Relaxed structures from a DFT study of interstitial Cr in BeO (P63mc)

They can include metastable forms and reference structures, such as a clean host or a free molecule. Learned potentials proposed many of the starting structures, and made any amorphous part.

A periodic cell (Be112CrO112, charge +4, net moment 2 μB), relaxed in r2SCAN with forces of up to 0.24 eV/Å left:
225
Lattice="-1.3454 11.6517 -4.3705 -9.4179 6.991 4.3705 9.4179 -2.3303 8.741" pbc="T T T"
Cr -1.343 11.649 -3.601
O -1.346 8.541 -2.684
O -4.028 13.201 -2.695
O -2.636 10.906 -2.557
O -0.067 10.913 -2.533
Be -1.343 9.948 -1.967
Be -2.815 12.501 -1.971
O 0.008 3.161 -0.618
O -1.343 5.433 -0.527
O -2.687 7.762 -0.515
O -0.003 7.761 -0.516
O -4.033 10.099 -0.516
O 1.338 10.096 -0.516
O -5.377 12.434 -0.521
O -6.727 14.759 -0.531
O -1.349 10.073 -0.419
O -2.705 12.439 -0.419
Be -1.348 3.891 0.008
Be -2.679 6.206 0.015
Be 0.004 6.207 0.017
Be -4.012 8.542 0.024
Be 1.335 8.533 0.022
Be -5.372 10.894 0.021
Be 2.679 10.879 0.018
Be -6.729 13.213 0.008
Be -8.072 15.527 0
Be -1.343 8.498 0.074
Be -2.705 10.859 0.081
Be 0.014 10.857 0.081
Be -4.072 13.228 0.067
Be -1.345 13.222 0.083
O -5.339 6.218 1.625
O 3.992 8.547 1.629
O -6.688 8.566 1.616
O -8.048 10.907 1.624
O -8.085 15.555 1.648
O -4.023 3.879 1.66
O -1.33 3.865 1.66
O 1.336 3.864 1.663
O -2.674 6.206 1.665
O 0.004 6.203 1.669
O 2.683 6.205 1.665
O -4.031 8.541 1.667
O -1.347 8.527 1.694
O 1.33 8.54 1.668
O -5.38 10.878 1.665
O -2.697 10.867 1.695
O 0.001 10.867 1.695
O 2.685 10.873 1.663
O -9.416 13.214 1.656
O -6.727 13.219 1.655
O -4.05 13.211 1.69
O -1.346 13.218 1.718
O -5.389 15.541 1.659
O 0.001 1.489 1.822
Be -2.691 3.126 2.209
Be 2.696 3.119 2.217
Be 0.002 3.158 2.226
Be -3.993 5.434 2.196
Be -1.336 5.441 2.202
Be 1.34 5.437 2.201
Be 4.009 5.403 2.194
Be -5.351 7.767 2.196
Be -2.687 7.759 2.214
Be -0.004 7.756 2.213
Be 2.645 7.757 2.196
Be -6.713 10.122 2.194
Be -4.04 10.091 2.215
Be -1.347 10.084 2.224
Be 1.343 10.088 2.212
Be 4.001 10.097 2.188
Be -5.397 12.428 2.203
Be -2.71 12.414 2.207
Be 0.017 12.414 2.206
Be -8.057 12.465 2.193
Be -9.405 14.744 2.211
Be -6.731 14.761 2.188
Be -4.065 14.755 2.188
Be -8.031 17.063 2.217
Be 1.471 0.845 2.408
Be 6.666 8.427 3.448
O -6.686 5.412 3.744
O 5.338 7.733 3.748
O 5.383 3.114 3.845
O -4.036 5.44 3.844
O 4.037 5.433 3.847
O -5.411 7.762 3.842
O 2.692 7.764 3.847
O -6.747 10.068 3.843
O 4.066 10.089 3.837
O -8.07 12.424 3.844
O -5.399 12.413 3.845
O -2.706 12.407 3.843
O 0.013 12.41 3.842
O -6.743 14.755 3.836
O 4.035 0.778 3.856
O -2.688 3.11 3.859
O 0.001 3.107 3.876
O 2.687 3.108 3.87
O -1.342 5.431 3.861
O 1.346 5.428 3.864
O -8.13 7.723 3.899
O -2.7 7.76 3.857
O 0.001 7.757 3.862
O -4.051 10.085 3.856
O -1.346 10.089 3.862
O 1.358 10.087 3.853
O -4.058 14.755 3.852
O 1.359 0.788 3.959
Be -1.348 13.077 4.334
Be 2.726 1.569 4.439
Be 5.379 1.566 4.377
Be -4.043 3.89 4.378
Be -1.353 3.891 4.392
Be 1.352 3.888 4.394
Be 4.044 3.885 4.38
Be -5.376 6.217 4.371
Be -2.693 6.215 4.379
Be 0 6.214 4.379
Be 2.693 6.213 4.373
Be 5.381 6.198 4.371
Be -4.037 8.538 4.385
Be -1.349 8.536 4.383
Be 1.345 8.537 4.381
Be 4.028 8.544 4.371
Be -6.703 8.55 4.419
Be -2.702 10.843 4.386
Be 0.009 10.844 4.383
Be -8.059 10.884 4.381
Be -5.388 10.863 4.385
Be 2.695 10.862 4.379
Be 5.352 10.891 4.405
Be -6.736 13.202 4.38
Be -4.059 13.167 4.355
Be 1.37 13.16 4.356
Be -5.431 15.544 4.352
Be -1.344 14.695 5.91
O 6.702 -0.763 6.003
O 5.383 1.557 6.029
O 4.043 3.888 6.03
O 6.722 3.899 6.024
O -5.406 6.214 6.019
O -2.694 6.213 6.035
O 2.69 6.211 6.045
O 5.392 6.233 6.017
O -4.044 8.537 6.031
O -1.346 8.543 6.032
O 1.35 8.545 6.031
O 4.061 8.54 6.017
O -5.396 10.859 6.034
O -2.699 10.867 6.032
O 0.004 10.869 6.029
O 2.705 10.859 6.026
O -4.056 13.166 5.999
O -1.345 13.161 5.991
O 1.367 13.167 5.997
O 2.706 1.556 6.061
O -1.344 3.881 6.072
O 1.341 3.888 6.096
O 0.003 6.212 6.065
O -6.727 8.541 6.065
O -2.715 15.523 6.099
Be -0.011 3.102 6.54
Be -1.362 5.449 6.535
Be 4.049 5.434 6.547
Be 1.352 5.456 6.514
Be -0.001 7.794 6.542
Be 2.692 7.78 6.543
Be -4.228 14.648 6.479
Be 4.05 0.769 6.573
Be 6.713 0.807 6.558
Be 2.727 3.097 6.555
Be 5.39 3.107 6.559
Be 8.06 3.146 6.564
Be -4.044 5.439 6.55
Be 6.715 5.423 6.581
Be 5.339 7.74 6.588
Be -5.36 7.764 6.581
Be -2.694 7.776 6.551
Be -4.041 10.089 6.567
Be -1.348 10.098 6.558
Be 1.347 10.099 6.558
Be 4.02 10.089 6.575
Be -2.706 12.398 6.562
Be 0.015 12.4 6.562
Be 2.719 12.394 6.564
O 8.129 -1.587 8.154
O 4.058 0.76 8.216
O 6.748 0.755 8.211
O 2.716 3.097 8.216
O 5.399 3.096 8.208
O -4.053 5.442 8.202
O -1.357 5.445 8.243
O 4.06 5.44 8.195
O -2.697 7.778 8.203
O 0 7.787 8.214
O 2.707 7.788 8.191
O -1.346 10.116 8.207
O 1.346 10.114 8.205
O -2.679 12.455 8.209
O -0.009 12.453 8.209
O 1.344 5.446 8.346
O -1.337 14.828 8.271
O -0.007 3.111 8.361
Be -1.426 3.899 8.64
Be 1.409 3.854 8.576
Be -0.045 6.275 8.623
Be 5.391 1.549 8.749
Be 4.088 3.888 8.723
Be -2.749 6.25 8.71
Be 2.796 6.278 8.695
Be -1.371 8.58 8.717
Be 1.368 8.579 8.717
Be -2.691 10.879 8.743
Be 0.001 10.879 8.743
Be -1.34 13.177 8.784
Be 1.402 5.471 10.303
O -1.367 8.58 10.368
O 1.367 3.873 10.471
O 0 6.242 10.473
Be -1.42 5.483 10.736
Be 0.001 7.985 10.849
Be 2.88 2.999 10.852
Be 1.425 3.833 12.173
Be 0.068 6.326 12.194

A periodic cell (Be52CrO52, charge -2, net moment 2 μB), relaxed in r2SCAN with forces of up to 0.34 eV/Å left:
105
Lattice="6.7271 6.991 0 -2.6908 9.3213 0 4.0363 2.3303 8.741" pbc="T T T"
Be 0.019 1.577 0.023
Be 1.332 3.926 0.006
Be 5.374 10.89 0.042
O 1.348 8.19 1.168
O -1.433 8.522 1.519
O 2.824 11.032 1.511
O -0.134 11.071 1.495
O 4.037 3.918 1.626
O 1.335 3.958 1.639
O -0.037 6.227 1.639
O 2.707 6.203 1.637
O 5.366 6.226 1.627
O 4.097 8.505 1.551
O 6.738 8.554 1.641
O 5.449 10.906 1.625
O 4.035 13.249 1.622
Be 0.016 7.877 2.04
Be 2.666 3.167 2.128
Be 5.419 7.79 2.134
Be 2.662 7.87 2.072
Cr 1.326 9.791 2.139
Be -1.118 10.014 2.144
Be 6.71 10.112 2.14
Be 5.374 12.405 2.145
Be 2.708 12.457 2.122
Be 4.016 14.773 2.127
Be 1.322 5.503 2.156
Be 4.021 5.462 2.163
Be 3.61 9.885 2.282
Be 0.203 9.059 3.627
Be 2.116 8.861 3.717
O 2.663 3.161 3.817
O 4.025 5.413 3.825
O 1.319 5.492 3.824
O 5.464 7.768 3.815
O 6.741 10.102 3.825
O 2.687 12.447 3.807
O 5.34 12.396 3.825
O 3.928 14.758 3.815
O 2.954 7.644 3.926
O 8.129 7.738 3.905
O 4.025 10.076 3.906
O 6.393 14.668 3.935
O 1.301 10.286 4.133
Be 1.33 3.943 4.328
Be 4.034 3.901 4.342
Be 5.328 6.218 4.347
Be 6.758 8.552 4.342
Be 5.377 10.873 4.327
Be 4.018 13.207 4.329
Be 2.693 6.199 4.392
Be 4.176 8.496 4.421
Be 2.704 10.974 4.436
Be 6.677 13.215 4.371
Be -0.032 11.036 4.49
Be 5.172 15.456 4.473
O 4.033 3.903 5.998
O 2.686 6.208 6.033
O 5.355 6.237 6.006
O 4.064 8.545 6.026
O 6.718 8.552 5.985
O 2.703 10.932 6.038
O 5.388 10.893 5.99
O 8.085 10.909 5.969
O 4.026 13.241 5.987
O 6.722 13.212 6.016
O 1.349 8.564 6.109
O 9.363 8.608 6.081
O 5.324 15.568 6.055
Be 2.655 7.791 6.54
Be 1.33 10.085 6.526
Be 4.016 10.101 6.493
Be 6.757 10.109 6.473
Be 2.686 12.461 6.548
Be 5.38 12.463 6.514
Be 8.068 12.452 6.541
Be 6.752 14.798 6.514
Be 2.69 3.153 6.571
Be 4.02 5.457 6.563
Be 5.379 7.787 6.566
Be 8.045 7.798 6.579
Be 4.003 14.787 6.562
O 3.964 10.088 8.069
O 6.799 10.093 8.055
O 5.37 12.461 8.133
O 4.048 5.455 8.196
O 6.708 5.497 8.162
O 2.685 7.775 8.204
O 5.378 7.806 8.195
O 8.058 7.794 8.202
O 9.445 10.128 8.184
O 8.08 12.44 8.161
O 2.684 12.457 8.157
O 6.703 14.798 8.166
O 8.035 17.114 8.172
Be 5.378 10.834 8.461
Be 4.01 8.573 8.735
Be 6.723 8.587 8.74
Be 9.41 8.569 8.723
Be 2.654 10.885 8.657
Be 8.095 10.897 8.689
Be 4.014 13.264 8.685
Be 6.75 13.252 8.691
Be 5.376 15.562 8.721
Be 8.062 15.554 8.704

A periodic cell (Be52CrO52, charge -2, net moment 4 μB), relaxed in r2SCAN with forces of up to 0.45 eV/Å left:
105
Lattice="6.7271 6.991 0 -2.6908 9.3213 0 4.0363 2.3303 8.741" pbc="T T T"
Be 0.005 1.571 0.01
Be 1.329 3.923 0.007
Be -0.024 6.237 0.018
Be 2.683 6.249 0.011
Be 5.369 10.878 0.037
O 1.349 8.084 1.205
O -0.24 11.084 1.442
O 2.929 11.063 1.439
O -1.409 8.55 1.543
O 4.089 8.512 1.548
O 4.031 3.899 1.628
O 1.317 3.953 1.647
O 2.722 6.176 1.642
O 5.37 6.219 1.629
O 4.039 13.261 1.629
O -0.057 6.193 1.653
O 6.713 8.542 1.65
O 5.398 10.854 1.661
Cr 1.349 10.029 1.972
Be 2.666 3.144 2.138
Be 5.389 7.771 2.134
Be 0.042 7.891 2.069
Be 2.657 7.886 2.065
Be -1.254 10.079 2.102
Be 2.705 12.448 2.123
Be 4.03 14.774 2.125
Be 4.026 5.447 2.161
Be 1.322 5.498 2.156
Be 3.821 10.003 2.205
Be 6.713 10.107 2.157
Be 5.36 12.41 2.152
Be 2.161 9.027 3.648
Be 0.219 9.181 3.624
O 2.674 3.14 3.828
O 4.026 5.426 3.826
O 1.326 5.484 3.824
O 5.441 7.759 3.815
O 6.742 10.092 3.828
O 2.679 12.435 3.819
O 5.345 12.402 3.831
O 3.956 14.753 3.819
O 2.868 7.701 3.87
O 8.14 7.734 3.871
O 4.032 10.071 3.902
O 6.492 14.709 3.879
Be 1.335 3.937 4.335
Be 4.031 3.906 4.347
Be 5.341 6.21 4.349
Be 4.018 13.2 4.34
Be 2.683 6.232 4.373
Be 4.144 8.489 4.415
Be 6.745 8.543 4.35
Be 5.384 10.875 4.352
Be 2.689 10.958 4.438
Be 6.695 13.231 4.361
Be 5.222 15.443 4.449
O 1.283 10.094 4.467
Be -0.022 11.03 4.525
O 4.03 3.9 5.997
O 2.698 6.206 6.017
O 5.358 6.231 6.003
O 4.052 8.535 6.022
O 6.708 8.544 5.982
O 5.395 10.885 5.995
O 8.078 10.913 5.966
O 2.748 10.951 6.05
O 4.029 13.243 5.992
O 6.714 13.21 6.007
O 5.339 15.564 6.032
O 9.311 8.636 6.111
O 1.355 8.493 6.223
Be 1.332 10.055 6.419
Be 4.02 10.098 6.508
Be 6.756 10.106 6.479
Be 2.686 12.457 6.545
Be 5.378 12.45 6.517
Be 8.072 12.452 6.518
Be 4.012 14.791 6.547
Be 6.75 14.786 6.536
Be 2.678 3.159 6.582
Be 4.022 5.451 6.557
Be 2.66 7.767 6.573
Be 5.371 7.783 6.566
Be 8.035 7.795 6.588
O 6.702 5.499 8.147
O 3.961 10.076 8.083
O 6.799 10.087 8.06
O 5.363 12.444 8.144
O 8.088 12.433 8.134
O 2.664 12.453 8.147
O 4.041 5.45 8.203
O 2.698 7.75 8.238
O 5.375 7.8 8.198
O 8.052 7.784 8.207
O 9.438 10.131 8.192
O 6.676 14.796 8.17
O 8.038 17.119 8.173
Be 5.373 10.792 8.513
Be 3.979 13.264 8.645
Be 6.768 13.258 8.645
Be 9.417 8.558 8.71
Be 2.649 10.878 8.654
Be 8.087 10.891 8.679
Be 5.366 15.555 8.723
Be 8.058 15.56 8.681

A periodic cell (Be52CrO52, charge -4, net moment 2 μB), relaxed in r2SCAN with forces of up to 0.49 eV/Å left:
105
Lattice="6.7271 6.991 0 -2.6908 9.3213 0 4.0363 2.3303 8.741" pbc="T T T"
Be 0.014 1.583 0.035
Be 1.335 3.928 0.018
Be -0.017 6.266 0.015
Be 2.685 6.277 0.011
Be 5.387 10.899 0.067
O 1.347 8.195 1.112
O -0.181 11.077 1.426
O 2.892 11.052 1.437
O -1.42 8.549 1.506
O 4.073 8.523 1.536
O 4.03 3.926 1.628
O 1.353 3.971 1.646
O 2.706 6.225 1.645
O 5.364 6.242 1.623
O 6.662 8.611 1.616
O 5.494 10.959 1.626
O 4.042 13.273 1.619
O -0.017 6.264 1.657
Be 0.075 7.975 1.962
Be 2.594 7.986 1.998
Be 2.684 3.127 2.136
Be 5.398 7.822 2.122
Be 6.71 10.12 2.139
Be 2.704 12.436 2.115
Be 5.384 12.441 2.14
Be 4.029 14.796 2.114
Be 1.332 5.522 2.166
Be 4.019 5.478 2.158
Cr 1.353 9.978 2.188
Be -0.895 9.929 2.258
Be 3.511 9.886 2.339
Be 2.175 8.929 3.702
Be 0.33 8.976 3.654
O 2.678 3.134 3.823
O 4.021 5.418 3.821
O 1.33 5.492 3.835
O 5.437 7.756 3.811
O 6.765 10.113 3.829
O 5.348 12.407 3.828
O 2.689 12.463 3.803
O 3.936 14.759 3.813
O 8.014 7.739 3.921
O 4.149 10.043 3.912
O 2.927 7.673 3.992
O 6.414 14.669 4.007
Be 2.602 10.871 4.185
Be 1.351 3.927 4.33
Be 4.036 3.888 4.333
Be 5.333 6.218 4.334
Be 6.725 8.556 4.335
Be 5.404 10.878 4.326
Be 4.016 13.204 4.327
Be 2.697 6.221 4.399
Be 4.177 8.498 4.435
Be -0.03 10.919 4.4
Be 6.681 13.217 4.381
Be 5.186 15.493 4.465
O 1.201 9.896 4.62
O 4.032 3.899 5.986
O 2.707 6.182 6.044
O 5.356 6.237 6.003
O 4.06 8.537 6.049
O 6.684 8.559 5.992
O 2.729 10.941 5.983
O 5.398 10.896 5.993
O 8.081 10.921 5.963
O 4.028 13.249 5.981
O 6.716 13.187 6.029
O 9.282 8.647 6.089
O 5.319 15.578 6.069
O 1.357 8.42 6.325
Be 1.318 10.015 6.295
Be 3.99 10.113 6.462
Be 6.758 10.113 6.466
Be 2.679 12.427 6.508
Be 8.076 12.449 6.538
Be 5.371 12.455 6.503
Be 2.679 3.143 6.559
Be 4.032 5.438 6.564
Be 2.684 7.747 6.599
Be 5.372 7.794 6.576
Be 8.03 7.816 6.581
Be 4.005 14.793 6.553
Be 6.727 14.765 6.556
O 3.948 10.095 8.047
O 6.808 10.104 8.04
O 6.697 5.505 8.149
O 8.094 12.447 8.144
O 2.667 12.458 8.124
O 5.36 12.463 8.111
O 4.058 5.462 8.191
O 5.382 7.815 8.208
O 8.043 7.8 8.215
O 9.439 10.142 8.176
O 6.652 14.791 8.192
O 8.022 17.129 8.169
O 2.724 7.766 8.255
Be 5.365 10.846 8.431
Be 2.627 10.894 8.632
Be 9.419 8.574 8.703
Be 8.099 10.912 8.688
Be 6.752 13.248 8.668
Be 3.989 13.253 8.651
Be 5.358 15.565 8.732
Be 8.054 15.571 8.653

A periodic cell (Be52CrO52, charge -4, net moment 4 μB), relaxed in r2SCAN with forces of up to 0.32 eV/Å left:
105
Lattice="6.7271 6.991 0 -2.6908 9.3213 0 4.0363 2.3303 8.741" pbc="T T T"
Be -0.004 1.586 0.036
Be 1.327 3.931 0.022
Be -0.021 6.267 0
Be 2.682 6.276 0.003
Be 5.385 10.905 0.06
O 1.365 8.261 1.079
O -1.421 8.539 1.519
O 2.941 11.045 1.457
O -0.251 11.066 1.462
O 4.027 3.916 1.619
O 2.695 6.217 1.636
O 5.351 6.242 1.623
O -0.021 6.268 1.639
O 4.025 8.511 1.56
O 6.611 8.63 1.602
O 5.496 10.972 1.619
O 4.031 13.275 1.617
O 1.352 3.98 1.651
Be 0.146 7.93 1.976
Be 2.52 7.889 2.044
Be 2.663 3.134 2.141
Be 5.376 7.825 2.132
Cr 1.336 10.022 2.106
Be 6.704 10.124 2.136
Be 2.714 12.443 2.116
Be 5.382 12.45 2.14
Be 4.022 14.799 2.124
Be 1.321 5.534 2.175
Be 4.014 5.471 2.161
Be -0.912 9.864 2.31
Be 3.575 9.871 2.371
Be 0.425 8.831 3.639
Be 2.183 8.846 3.689
O 2.681 3.105 3.821
O 4.016 5.385 3.817
O 1.333 5.498 3.836
O 5.465 7.767 3.811
O 6.777 10.134 3.826
O 2.692 12.409 3.797
O 5.352 12.413 3.821
O 3.896 14.763 3.809
O 7.989 7.774 3.912
O 4.198 10.073 3.92
O 3.048 7.651 4.009
O 6.314 14.662 4.063
Be 1.362 3.931 4.327
Be 4.039 3.857 4.327
Be 5.311 6.227 4.33
Be 6.723 8.581 4.33
Be 2.684 10.831 4.285
Be 5.438 10.905 4.333
Be 4.018 13.211 4.317
Be 2.706 6.221 4.396
Be 4.219 8.521 4.447
Be -0.067 10.886 4.421
Be 6.676 13.23 4.384
O 1.243 9.962 4.507
Be 5.15 15.534 4.466
O 4.033 3.891 5.982
O 2.699 6.188 6.045
O 5.345 6.241 6.003
O 6.687 8.569 5.994
O 2.737 10.936 5.987
O 5.405 10.913 6.004
O 8.091 10.916 5.962
O 6.724 13.192 6.035
O 4.021 13.254 5.974
O 4.073 8.555 6.064
O 9.299 8.626 6.082
O 5.298 15.594 6.087
O 1.35 8.454 6.264
Be 1.319 10.033 6.265
Be 4.007 10.116 6.476
Be 6.763 10.118 6.462
Be 2.681 12.437 6.513
Be 8.078 12.446 6.54
Be 5.371 12.476 6.499
Be 6.722 14.778 6.534
Be 2.681 3.141 6.559
Be 4.026 5.442 6.56
Be 2.679 7.762 6.575
Be 5.376 7.795 6.576
Be 8.022 7.815 6.585
Be 3.993 14.798 6.556
O 6.813 10.097 8.031
O 3.945 10.101 8.052
O 2.658 12.458 8.126
O 5.353 12.49 8.104
O 4.051 5.466 8.186
O 6.688 5.498 8.163
O 2.711 7.775 8.234
O 5.38 7.812 8.205
O 8.042 7.803 8.214
O 9.427 10.137 8.175
O 8.092 12.443 8.151
O 6.665 14.798 8.185
O 8.022 17.128 8.168
Be 5.372 10.859 8.39
Be 2.623 10.895 8.65
Be 9.418 8.574 8.709
Be 8.082 10.907 8.705
Be 3.965 13.256 8.668
Be 6.764 13.256 8.671
Be 5.357 15.565 8.723
Be 8.056 15.582 8.66

A periodic cell (Be112CrO112, charge -4, net moment 2 μB), relaxed in r2SCAN with forces of up to 0.11 eV/Å left:
225
Lattice="-1.3454 11.6517 -4.3705 -9.4179 6.991 4.3705 9.4179 -2.3303 8.741" pbc="T T T"
Be -1.224 9.049 -2.687
O -3.13 11.163 -2.692
O -4.109 13.338 -2.716
Cr -1.315 10.753 -2.265
Be -2.805 12.574 -2.13
Be -1.33 8.778 -0.709
O 0.004 3.226 -0.561
O -2.726 7.739 -0.563
O -6.691 14.74 -0.557
O -1.362 5.447 -0.541
O 0.042 7.694 -0.537
O -4.056 10.091 -0.496
O 1.301 10.05 -0.477
O -5.376 12.425 -0.537
O -2.723 12.505 -0.474
O -1.366 10.265 -0.17
Be 2.658 10.842 -0.054
Be -1.316 3.879 -0.019
Be -2.679 6.239 -0.009
Be -0.009 6.206 0.002
Be -4.004 8.539 0.002
Be 1.316 8.513 0.022
Be -5.385 10.865 0.002
Be -6.722 13.197 -0.008
Be -4.057 13.243 0.015
Be -8.065 15.528 -0.042
Be -2.733 10.919 0.083
Be 0.013 10.911 0.099
Be -9.61 17.82 0.178
Be 0.018 0.988 0.251
O -4.052 3.92 1.639
O -5.387 6.225 1.648
O -2.697 6.228 1.649
O -6.715 8.533 1.643
O 4.038 8.547 1.647
O -8.039 10.819 1.639
O 2.693 10.852 1.643
O -6.699 13.176 1.645
O -8.027 15.419 1.599
O -5.367 15.537 1.643
O 0.008 1.65 1.737
O -1.351 3.925 1.656
O 1.358 3.931 1.664
O -0.001 6.216 1.662
O 2.695 6.235 1.651
O -4.036 8.544 1.657
O 1.345 8.531 1.673
O -5.386 10.869 1.654
O -2.754 10.914 1.729
O 0.049 10.908 1.737
O -9.33 13.02 1.661
O -4.046 13.226 1.658
O -1.344 13.215 1.67
O -1.346 8.541 1.812
Be -1.353 10.075 2.131
Be -2.711 3.18 2.181
Be 0.004 3.166 2.176
Be 2.725 3.193 2.186
Be -4.043 5.464 2.187
Be -1.353 5.465 2.179
Be 1.344 5.465 2.181
Be 4.045 5.471 2.179
Be -5.378 7.767 2.199
Be -2.661 7.792 2.181
Be -0.038 7.786 2.182
Be 2.693 7.778 2.194
Be -6.722 10.072 2.192
Be -4.05 10.089 2.204
Be 1.357 10.084 2.196
Be 4.043 10.09 2.186
Be -8.025 12.35 2.205
Be -5.377 12.421 2.182
Be -2.706 12.442 2.197
Be 0.017 12.438 2.2
Be -9.354 14.601 2.155
Be -6.707 14.751 2.177
Be -4.042 14.775 2.177
Be 1.502 0.937 2.256
Be -8.641 16.806 2.288
O 4.023 0.764 3.833
O -2.692 3.142 3.841
O 2.698 3.141 3.848
O 5.361 3.082 3.83
O -6.705 5.397 3.83
O -4.022 5.437 3.816
O 4.012 5.433 3.823
O -1.343 5.456 3.839
O 1.346 5.451 3.84
O 5.353 7.733 3.817
O -8.029 7.775 3.804
O -5.384 7.782 3.83
O 2.687 7.765 3.837
O -6.716 10.115 3.829
O -4.051 10.094 3.846
O -1.348 10.115 3.846
O 1.361 10.08 3.844
O 4.043 10.095 3.84
O -8.036 12.429 3.85
O -5.374 12.435 3.826
O -2.704 12.44 3.826
O 0.015 12.434 3.829
O -6.711 14.757 3.836
O -4.037 14.772 3.816
O 1.378 0.854 3.91
O 0.003 3.151 3.857
O -2.711 7.763 3.867
O 0.012 7.76 3.868
Be 5.383 6.224 4.326
Be -1.351 8.548 4.339
Be -2.693 10.863 4.345
Be 0.001 10.857 4.342
Be -1.344 13.19 4.324
Be 5.367 1.532 4.359
Be 0.002 1.585 4.382
Be 2.718 1.582 4.389
Be -4.04 3.908 4.365
Be -1.345 3.909 4.367
Be 1.35 3.904 4.37
Be 4.044 3.893 4.369
Be -5.408 6.213 4.425
Be -2.703 6.221 4.379
Be 0.002 6.223 4.372
Be 2.694 6.221 4.368
Be -6.736 8.549 4.373
Be -4.049 8.534 4.386
Be 1.349 8.53 4.376
Be 4.072 8.527 4.385
Be -8.094 10.865 4.362
Be -5.385 10.883 4.369
Be 2.702 10.86 4.369
Be -6.725 13.211 4.367
Be -4.044 13.224 4.353
Be -5.387 15.542 4.369
Be 6.998 8.506 4.534
O 8.085 5.4 5.51
O -1.341 13.141 5.916
O 6.726 -0.79 6.014
O 5.357 1.502 6.013
O 2.708 1.565 6.036
O 6.636 3.737 6.029
O -1.339 3.889 6.021
O 1.346 3.884 6.023
O 4.02 3.87 6.02
O -2.626 6.21 6.026
O 0.014 6.209 6.025
O 2.678 6.201 6.021
O 5.338 6.184 5.98
O -5.158 6.299 5.967
O -1.344 8.541 6.017
O 1.324 8.532 6.026
O 3.931 8.537 6.028
O -4.006 8.581 6.028
O -6.639 8.713 6.021
O 0.01 10.838 5.977
O -5.353 10.934 6.017
O -2.691 10.853 5.981
O 2.677 10.88 6.013
O -4.046 13.229 5.975
O 1.367 13.213 5.973
O -2.7 15.54 5.964
O -7.549 6.55 6.071
Be -1.345 14.721 6.426
Be 4.037 0.741 6.548
Be 8.064 3.059 6.547
Be 4.035 5.426 6.547
Be 6.7 5.398 6.508
Be -4.021 5.46 6.537
Be -5.369 7.746 6.523
Be -2.69 7.767 6.542
Be -1.345 10.091 6.535
Be 1.347 10.086 6.55
Be 4.027 10.096 6.542
Be -2.723 12.405 6.467
Be 0.042 12.397 6.461
Be 2.696 12.437 6.545
Be 6.728 0.757 6.553
Be 5.346 3.049 6.567
Be 0 3.113 6.552
Be 2.694 3.109 6.555
Be -1.327 5.444 6.556
Be 1.347 5.437 6.556
Be -0.011 7.767 6.55
Be 2.662 7.76 6.557
Be 5.36 7.754 6.578
Be -4.031 10.104 6.552
Be -4.015 14.77 6.582
O -1.363 14.574 7.933
O 0.102 12.348 8.041
O -2.793 12.354 8.054
O 8.052 -1.553 8.176
O 4.04 0.761 8.198
O 6.723 0.784 8.194
O 0.003 3.113 8.189
O 2.696 3.11 8.192
O 5.36 3.093 8.214
O -4.031 5.431 8.205
O -1.337 5.442 8.199
O 1.347 5.438 8.197
O 4.032 5.434 8.202
O -2.696 7.755 8.201
O -0.002 7.758 8.2
O 2.686 7.751 8.208
O -1.348 10.081 8.191
O 1.363 10.067 8.194
Be -1.343 13.054 8.434
Be 6.757 -0.781 8.739
Be 2.708 1.558 8.724
Be 5.389 1.553 8.736
Be -1.353 3.894 8.725
Be 1.358 3.889 8.729
Be 4.04 3.888 8.748
Be -2.696 6.206 8.742
Be 2.699 6.206 8.748
Be -1.349 8.532 8.74
Be 1.349 8.527 8.747
Be 0.006 10.856 8.742
Be 0.004 6.214 8.756
Be -2.7 10.861 8.75
O 1.36 3.884 10.341
O 0.006 6.202 10.384
O -1.357 8.502 10.373
Be -1.328 5.426 10.948
Be 2.678 3.112 10.961
Be 1.344 5.427 10.951
Be 0.006 7.749 10.979
